Calculated properties

PtPd3Mn4 (space group I4/mmm), -1.2% uniaxial strain along [100] / DFT (PBEsol) / volume 13.9 Å³ per atom
BiGaS₃ (space group P2₁/m) / r2SCAN meta-GGA (remark: doubtful: two programs disagree under PBEsol) / volume 26.6 Å³ per atom
Cu₅Sn (space group R32) / DFT (PBEsol) / volume 13.0 Å³ per atom
BaCu₃In (space group I4mm) / r2SCAN+SOC / volume 21.4 Å³ per atom
Ir₂NiW (space group P4/mmm) / SOGGA / volume 13.5 Å³ per atom
TaW₈Zr (space group P1̄) / HSE06 hybrid DFT / volume 16.4 Å³ per atom
BNbO₄ (space group F4̄3m) / BEEF-vdW / volume 18.6 Å³ per atom [expt.: BNbO4 (I41/amd): volume 8.81 Å³/atom (diffraction)]
Cl₆CsLi₄Rb (space group C2/m) / PET-MAD-S 1.6 (machine-learned potential) / volume 23.7 Å³ per atom
HgO (space group P3221) / rVV10 / volume 17.1 Å³ per atom [expt.: HgO (Imm2): volume 16.13 Å³/atom (diffraction)]
CuTiZr (space group P4/mmm) / r2SCAN-L / volume 17.4 Å³ per atom
Ga3Al4As7 (space group I-4m2) / GFN1-xTB (tight binding) / volume 22.7 Å³ per atom
Co₃Si₂Zr (space group P6/mmm) / DFT (PBEsol) / volume 12.5 Å³ per atom
AuPd (space group P6̄m2) / DFT (PBEsol) (remark: doubtful) / volume 15.8 Å³ per atom
As₂Nb₃P₂Ta (space group Cm), -3.6% (001) biaxial strain / DFT (PBEsol) / volume 15.7 Å³ per atom
Pt₂S₃Se₂TaTe (space group Cm) / BEEF-vdW / volume 23.2 Å³ per atom
AlPdRhZn (space group P4mm), under uniaxial strain of +3% in the [110] direction / SOGGA / volume 13.5 Å³ per atom
AlPSeSi (space group P3m1) / MACE-MPA-0+D3(BJ) (machine-learned potential) / volume 21.1 Å³ per atom
CsCl-type CsI (space group Pm-3m), at 0.5 GPa / SCAN / volume 47.0 Å³ per atom [expt.: CsI (Pm-3m) at ambient pressure: volume 47.62 Å³/atom (diffraction)]
Ag₃As₂O₈Sc (space group C2/m), under uniaxial strain of +2% in the [010] direction / r2SCAN meta-GGA / volume 13.5 Å³ per atom
K2I3Cl (space group P-1) / r2SCAN meta-GGA / volume 45.5 Å³ per atom
CTi₂Zr (space group Cmmm) / r2SCAN+rVV10+SOC / volume 15.8 Å³ per atom
Ta2CoAl3 (space group R-3m), at 7.5 GPa / BEEF-vdW / volume 14.2 Å³ per atom
Na₂PSe₄Tl (space group I4̄2m) / HSE06 hybrid DFT / volume 28.8 Å³ per atom
AlGaIn₂N₃Sb (space group Cm) / r2SCAN meta-GGA / volume 18.3 Å³ per atom
GaSn₃Sr (space group I4mm) / SOGGA11 / volume 30.2 Å³ per atom
FeNiZr₄ (space group P4/mmm) / r2SCAN meta-GGA / volume 18.5 Å³ per atom
InMg₉Si₂ (space group P4/mmm) / DFT (PBEsol) / volume 20.0 Å³ per atom
NaGaSi (space group P63/mmc) / HSE06 hybrid DFT / volume 22.9 Å³ per atom
AlN (aluminium nitride) (space group Fm3̄m), -0.5% (111) biaxial strain / r2SCAN meta-GGA / volume 8.1 Å³ per atom [expt.: unstrained AlN (P63mc): volume 10.43 Å³/atom (diffraction)]
Be₂SSe₃Sn₂ (space group P3m1) / r2SCAN meta-GGA / volume 25.2 Å³ per atom
TiNb5 (space group Cmmm), at 7.5 GPa / HSE06 hybrid DFT / volume 17.0 Å³ per atom
NiB (nickel monoboride) (space group P6₃/mmc) / HISS / volume 8.2 Å³ per atom [expt.: NiB (Cmcm): volume 8.02 Å³/atom (diffraction)]